Simulation summary

(101)-oriented dicobalt boride surface (I4/mcm), 6.4 Å film; PBE (remark: doubtful: it includes the strain energy of another functional's geometry); surface energy 2.90 J/m²
Ba2PbHfO6 (Fm-3m); optB88-vdW; calculated widest gap near the Fermi level 2.539 eV; calculated gap between filled and empty levels 2.539 eV
MgPbO2 (P4mm), freestanding sheet, 1 layer; HSE06@PBE (remark: doubtful); electron affinity 1.94 eV
(100)-oriented Al5PAs4 surface (I-4), 17.8 Å film; PBE; calculated band gap 0.42 eV
Fe3Sn (P63/mmc); PBEsol; lattice constant a 5.353 Å; lattice constant c 4.253 Å; vs expt.: a = 5.463, c = 4.355 Å (powder X-ray diffraction)
white tin (tin), (110) surface plane, 4.2 Å film; PBEsol (remark: doubtful: it includes the strain energy of another functional's geometry); surface energy 0.51 J/m²; vs expt.: Sn (I41/amd): mean surface energy 0.685 J/m² (in Sn vapour, wire stretching)
Sc2GaAl3N6 (C2/m); PBEsol; volume 9.5 Å³ per atom
Hf3Ti3O (Cm), Zr_{Hf} (site 2 of 2), 16.7% Zr; PBE; lattice constant a 5.417 Å; lattice constant b 9.220 Å; lattice constant c 4.933 Å; mean distance from the doped site to its nearest neighbour 2.283 Å; change in volume per atom 0.420 %
Hf2Ni8As3P (Amm2); PBEsol; volume 12.6 Å³ per atom
(11-20)-oriented AgCuAl2 surface (P-6m2), 7.1 Å film; r²SCAN+SOC (remark: doubtful: it includes the strain energy of another functional's geometry); surface energy 0.94 J/m²
silver copper sulfide (Cmcm); LDA; volume 17.2 Å³ per atom; vs expt.: volume 18.00 Å³/atom (diffraction)
(11-20)-oriented zinc silicon nitride surface (R3m), 7.6 Å film; LDA; electron affinity 4.51 eV
(11-20)-oriented Tl2VCS surface (P-6m2), 3.5 Å film; PBEsol; electron affinity 3.27 eV
Si6Ge3CSn2 (P1), neutral V_{Ge} (next to 1 C), 36-atom cell, from the pure elements; r2SCAN (remark: doubtful: it includes the strain energy of another functional's geometry); formation energy 0.79 eV
Pb3S2Se (I4/mmm); PBEsol; bulk modulus 58 GPa
(100)-oriented PdNiGeSi surface (Pmn21), 5.1 Å film; PBE; work function 4.46 eV